Simulation summary

compound  space group  method  volume per atom [Å3/atom]  experiment
USi3  No. 221  r2SCAN  16.3  volume = 16.36 Å³/atom (diffraction)
CdSb2S4  C2/m  r2SCAN+rVV10  24.6  -
WPd7  No. 139  PBEsol  14.6  -
BaZnOSe  Cmcm  r2SCAN  20.9  -
rock-salt MgSe  Fm-3m  r2SCANh  20.4  -
Be16Si15CAs16P16  P1  r2SCANh  17.4  -
SrTa44B90  No. 12  r2SCAN  9.2  -
Co4Ni3  No. 139  r2SCAN  10.7  -
Dy2InSe  No. 63  r2SCAN  25.7  -
Ta4CoC2  No. 164  r2SCAN  13.6  -
Ga15WSe40  P1  r2SCAN+rVV10  25.6  -
Mg8Sn7SiAs16  I-4  HSEsol  26.5  -
Bi2TeS2  No. 160  r2SCAN+rVV10  28.8  -
HfBeTl  Cmcm  r2SCAN+rVV10  18.0  -
In2SnTe  No. 63  r2SCAN+rVV10  28.8  -
Ge2TeSe  No. 6  r2SCANh  27.9  -
CaNd5In3  P-62m  r2SCAN  31.0  -
ScRhSb  No. 62  r2SCAN  19.2  -
pyrite PtN2  -  r2SCAN  9.3  -
ScNi3Si2  No. 59  r2SCAN  13.0  -
Ag2ZnSnS4  No. 82  r2SCAN  23.0  -
Ti3SiN  No. 63  LDA  12.5  -
NaCaAs  No. 129  r2SCAN+rVV10  29.6  -
Ba3RuO6  No. 14  r2SCAN  16.7  -